Calculated properties

- SnGeSi [P3m1], -1% biaxial strain in the (0001) plane: DFT-r2SCAN lowest optical-branch frequency at the BZ center (negative for an imaginary mode) 47.68 cm^-1
- InAl$_3$As$_2$Sb$_2$ [R3m], at the lattice parameters of InAl$_3$P$_2$Sb$_2$: DFT-r2SCAN mean NN distance 2.507 angstrom, avg. NN distance at the As site (4 neighbors) 2.521 angstrom
- CaCuZnAl [R3m]: DFT (LDA) formation energy -0.26 eV/atom
- ZnCd$_3$Te$_4$ [R3m]: DFT-r2SCAN mean atomic volume 33.6 Å³ per atom
- CuPdNi$_2$ [P2/m]: r2SCAN+rVV10 net spin moment 0.39 μB per atom
- LuInB$_2$O$_6$ [R-3]: PET-OMAD-S (machine-learned potential) modulus of rigidity (Hill average) 55.78 GPa, Hill-averaged Young's modulus 147.2 GPa, elastic constant C$_{11}$ 252.7 GPa, elastic constant C$_{12}$ 114.9 GPa, elastic constant C$_{13}$ 94.10 GPa, elastic constant C$_{33}$ 156.4 GPa
- La$_6$As$_3$P [Cm]: MACE-MPA-0 (machine-learned potential) aggregate shear-wave velocity V$_S$ 1.649 km/s, Debye temperature from elastic constants 170.6 K
- InAl$_2$PAs$_2$ [I-4m2], pressure: 2 GPa: GFN1-xTB (tight binding) mean atomic volume 22.6 Å³ per atom
- AlNbO4 [P2/c]: DFT-r2SCAN formation energy -3.08 eV/atom
- Hf$_2$NbSe$_2$Te$_4$ [P3m1], +1.5% [11-20] uniaxial strain, lateral dimensions fixed: TM average DOS within approximately ±0.2 eV of the Fermi level 0.405 states/eV per atom
- Ba$_2$BiI [R-3m]: DFT-r2SCAN average electron effective mass 0.40 m_e
- rocksalt GaTe [Fm-3m], shear strain of +4.5% between the [001] and [110] directions: rSCAN computed energy band gap 0.00 eV; vs experiment: unstrained GaTe (monoclinic, C2/m): band gap 1.8 eV (direct)
- VN$_2$S$_6$ [R3], +2.25% (0001) biaxial strain, out-of-plane dimension fixed: r2SCAN+D3(BJ) lowest optical-branch frequency at the BZ center (negative for an imaginary mode) 122.9 cm^-1
- Zn2Si [Fm-3m]: PET-OMAD-S (machine-learned potential) mean atomic volume 16.4 Å³ per atom
- GaAlAsSb [Pmm2]: DFT-PBEsol lowest optical-branch frequency at the BZ center (negative for an imaginary mode) 62.27 cm^-1, κ$_l$,avg (300 K) 29.93 W/(m·K), Tr(κ$_L$)/3 at 300 K with zero isotopic mass variance 30.38 W/(m·K)
- Ge$_3$N$_2$ [R-3m]: DFT-HSE06 mean atomic volume 12.6 Å³ per atom
- α-V$_2$O$_5$ [Pmmn], (100) in-plane biaxial strain of +1.5%: HLE17 computed minimum direct energy gap 2.243 eV; vs experiment: unstrained V2O5 (Pmmn): smallest direct gap 2.3 eV (powder, diffuse reflectance)
- NbVCl$_6$ [I4/mmm]: PBEsol+DMFT (remark: not the ground state) largest persistent d-electron local moment in the paramagnet 2.858 Bohr magnetons, largest instantaneous d-shell moment m$_{inst}$ 2.983 Bohr magnetons
- IrSiS [P2$_1$/c]: PET-MAD-S 1.6 (machine-learned potential) lowest optical-branch frequency at the BZ center (negative for an imaginary mode) 110.9 cm^-1, κ$_l$,avg (300 K) 28.41 W/(m·K), Tr(κ$_L$)/3 at 300 K with zero isotopic mass variance 28.69 W/(m·K)
- Sr2AlBiO6 [I4/m]: DFT-PBEsol lowest optical-branch frequency at the BZ center (negative for an imaginary mode) -49.62 cm^-1
- Sr$_3$CaSe$_8$ [P2]: DFT-r2SCAN mean atomic volume 28.5 Å³ per atom
- MnAgZnIn [P4mm], uniaxially strained by -0.75% along [110]: DFT-r2SCAN mean atomic volume 16.9 Å³ per atom
- ScGaAl$_2$N$_4$ [P-42m], -4.5% [001] uniaxial strain, lateral dimensions fixed: DFT-r2SCAN strain-induced change in total energy 19.54 meV/atom, σ (uniaxial, tension positive) -11.75 GPa
- AuIn [P2$_1$/m]: DFT-r2SCAN mean atomic volume 21.1 Å³ per atom
- Sc2InGaO6 [P-3m1], at 3 GPa: G0W0+BSE 589 nm refractive index with excitonic contributions included 2.156
- Ga$_2$AlBAs$_4$ [P3m1]: PET-OMat-S (machine-learned potential) lowest optical-branch frequency at the BZ center (negative for an imaginary mode) 49.95 cm^-1, κ$_l$,avg (300 K) 13.46 W/(m·K), κ$_{lat}$ ⊥ c at 300 K 14.64 W/(m·K), phonon thermal conductivity along the c-axis at 300 K 11.10 W/(m·K), Tr(κ$_L$)/3 at 300 K with zero isotopic mass variance 13.60 W/(m·K)
- CuAu-I GaAlAs$_2$, pressure: 4 GPa: GFN1-xTB (tight binding) mean atomic volume 21.6 Å³ per atom
- SrMg$_6$Al$_2$ [P4/mmm]: DFT-r2SCAN mean atomic volume 24.3 Å³ per atom
- MgCu$_2$SbS$_4$ [I-42m]: DFT-r2SCAN cell parameter a 5.577 angstrom, unit-cell edge length c 10.96 angstrom, volumetric mass density 3.912 g/cm^3, mean NN distance 2.356 angstrom
- CdZnS$_2$ [P-4m2]: PET-MAD-S 1.6 (machine-learned potential) energy relative to the P63mc phase -18.09 meV/atom
- Ba$_2$SnS$_4$ [Ama2]: r2SCAN-L computed minimum direct energy gap 2.776 eV
- Ni$_2$GeSi [Pmn2$_1$]: DFT-r2SCAN formation energy -0.36 eV/atom